[r2SCAN meta-GGA] (001) AcIr₂B₂ surface (I4/mmm, No. 139): surface energy γ = 1.43 J/m²
[HSE06 hybrid DFT] LaSeF (P6₃/mmc, No. 194): theoretical minimum direct energy gap = 2.63 eV; vs observed: band gap 2.81 eV (powder, diffuse reflectance)
[DFT (PBEsol)] La₃PdAg₂In₃ (P6̄2m, No. 189): volume per atom = 24.3 A^3/atom
[VASP (PBEsol with hybrid band edges)] GaAs:Mg (N_Mg = 10^18.5 cm⁻³, T_growth = 700 °C, anion share = 0.5): decimal logarithm of the hole number density per cubic centimetre = 18.49, acceptor ionization energy = 0.0203 eV, compensating charge density (log10 of the value in cm⁻³) = 16.49, log10 dopant solubility [cm^-3] = 18.31, supersaturation Δμ = 0.0708 eV
[HSE06 hybrid DFT] LaWN₃ (R3c, No. 161): theoretical minimum direct energy gap = 2.27 eV, theoretical band gap with SOC = 1.94 eV; vs observed: smallest direct gap 2.2 eV (powder), band gap 1.2 eV (powder)
[r2SCAN meta-GGA] LiSi₁₁BO₂₄ (P1, No. 1): electronic part of the relative permittivity at the r²SCAN level = 1.77
[our DFT code (PBE)] Ir3Au/Ru(0001) at −1% strain, 170 °C, 10000 Pa (remark: counted from water less hydrogen): energy of O(ads) = 0.93 eV
[r2SCAN meta-GGA] SrTiF₆ (R3̄m, No. 166): electronic part of the relative permittivity at the r²SCAN level = 2.52
[VASP (PBE, initial state)] F–Si(NH)–O–Si(O)–OCH3 dimers: ΔBE(N 1s) = -0.81 eV, shift in 2p binding energy of the Si atom on the right = 0.83 eV
[r²SCAN+rVV10] zavaritskite (BiOF): magnetization M = 0.00 μB/atom
[r²SCAN+rVV10] Mg₂C (Fm3̄m, No. 225): volume per atom = 13.2 A^3/atom
[vdW-DF-cx] NaGe2AsCl14 (P-31c): D_calc = 2.17 g/cm^3, formation energy ΔEcp relative to the most competing phases = 20 meV per atom
[VASP (PBEsol)] Si, doped with 10^19.1 cm⁻³ Ga, grown at 900 °C: decimal logarithm of the hole number density per cubic centimetre = 19.10, compensating charge density (log10 of the value in cm⁻³) = 12.41, log10 dopant solubility [cm^-3] = 19.88, supersaturation Δμ = -0.213 eV
[r2SCAN meta-GGA] ordered Mg₀.₅Zn₀.₅Cl₂ (I4̄, No. 82): volume per atom = 27.3 A^3/atom
[r²SCAN+rVV10] (010) Lu₂CdSe₄ surface (P2/c, No. 13): E_vac − E_VBM = 6.11 eV
[r2SCAN meta-GGA] RaAcGaO₄ (I4mm, No. 107): bulk modulus K = 123 GPa
[PET-MAD] ThCr2Si2-type BaRh2As2 (I4/mmm), (001) surface: transition-state energy for N₂ dissociation (MLIP energies and geometries) = 3.75 eV, MLIP molecular adsorption energy of N₂ (MLIP-relaxed structures) = -0.37 eV, co-adsorption energy of neighbouring N₂ fragments from a machine-learning interatomic potential at its own optimised geometries = 2.05 eV
[r2SCAN meta-GGA] Ba₂Sc₃Rh₉ (Immm, No. 71): E_form = -0.40 eV atom⁻¹
[r2SCAN meta-GGA] NaH (P6₃/mmc, No. 194): D_calc = 1.43 g/cm^3, formation energy ΔEcp relative to the most competing phases = 45 meV per atom, cohesive energy per atom = 1.95 eV atom⁻¹; vs observed: NaH (Fm-3m): cohesive energy 91.8 kcal/mol (298 K); NaH (rock-salt, Fm-3m): density 1.396 g/cm³
[RPBE] SmPt₂B₂C (I4/mmm, No. 139), compare: mixture (remark: 4f levels left out): volume V from the Hammer–Hansen–Nørskov functional (RPBE) = 13.45 A^3/atom, RPBE formation energy = -0.607 eV atom⁻¹
[r2SCAN meta-GGA] KHf₈Os₆Au₄ (P4/mmm, No. 123): magnetization M = 0.00 μB/atom
[Quantum ESPRESSO (ultrasoft)] Cu/Co₁/Ni₃/Co₁/Rh₁/Zn₁ stack under +2% strain: electronic work function φ = 4.58 eV
[VASP (PBEsol, Makov-Payne)] vacant four-coordinate lattice site next to Ge in Y₂O₃ at a chemical potential offset Δμ(O) = −4 eV: first-electron trap depth = 2.09 eV, optical ionisation energy of the first captured electron = 3.65 eV
[r2SCAN meta-GGA] Be₂Al (Fd3̄m, No. 227): volume per atom = 10.4 A^3/atom